| Compound | Symmetry | System | Theory | Result | measured |
|---|---|---|---|---|---|
| Te2S3 | P3_221 | - | r2SCAN+rVV10 | net magnetization 0.00 Bohr magnetons per atom | - |
| Cu5RuO4 | C2/m | - | r2SCAN | mass density 6.91 g cm⁻³; signed distance to the hull of all other phases (positive above) 49 meV per atom; E_coh per atom 4.33 eV/atom; electronic DOS g(EF) 0.22 per eV per atom | - |
| LaYFe2Rh2GeSi3 | P4mm | - | anisotropic Eliashberg theory in PBEsol | Tc obtained by solving the anisotropic Eliashberg equations 0.0 K | - |
| Cu3NiO6 | C2/m | - | r2SCAN+U | cell volume per atom 10.1 Å^3/atom | - |
| CuNiPtO4 | Imma | - | the learned potential PET-OMATPES, at its own relaxed structure and not DFT's | MLIP-relaxed volume 10.72 Å^3/atom; formation energy from a machine learning potential at its own optimized geometries -0.802 eV/atom; machine-learned force field energy above the hull of competing phases at MLFF-optimised geometries 18 meV per atom | - |
| PtSc2S4 | P4/ncc | - | r2SCAN+rVV10 | cell volume per atom 19.9 Å^3/atom | - |
| FeGa2Al | P42/mnm | - | r2SCAN | cell volume per atom 15.4 Å^3/atom | - |
| NaMn3AlO8 | P21 | - | HSE06 | calculated direct band gap 3.43 eV; mass density 4.31 g cm⁻³; signed distance to the hull of all other phases (positive above) -20 meV per atom | - |
| CoGaVO4 | Imma | - | r2SCAN+U | ΔHf -2.07 eV/atom | - |
| Zr3Cu5 | P-1 | - | r2SCAN | ΔHf -0.10 eV/atom | - |
| W20AlSi9 | I422 | - | r2SCAN | net magnetization 0.00 Bohr magnetons per atom | - |
| HfGe4Bi5 | Pm | - | r2SCAN+rVV10 | mass density 9.06 g cm⁻³; signed distance to the hull of all other phases (positive above) 101 meV per atom; E_coh per atom 3.62 eV/atom; electronic DOS g(EF) 0.27 per eV per atom | - |
| chalcopyrite CuFeS2 | - | transition: Néel | r2SCAN linear response, Monte Carlo | antiferromagnetic ordering temperature T_N from linear-response exchange parameters 718 K | Néel temperature = 550 °C (chalcopyrite) |
| SiO2 | R-3m | no spin | r2SCAN+rVV10 | calculated direct band gap 5.75 eV | SiO2 (P42/mnm): optical gap = 8.75 eV (single crystal, 290 K, optical absorption threshold) |
| Nb3CrZn2C | Fd-3m | - | PBEsol | bulk modulus B0 183 GPa | - |
| CaAs2Se4 | R-3m | - | r2SCAN | ΔHf -0.64 eV/atom | - |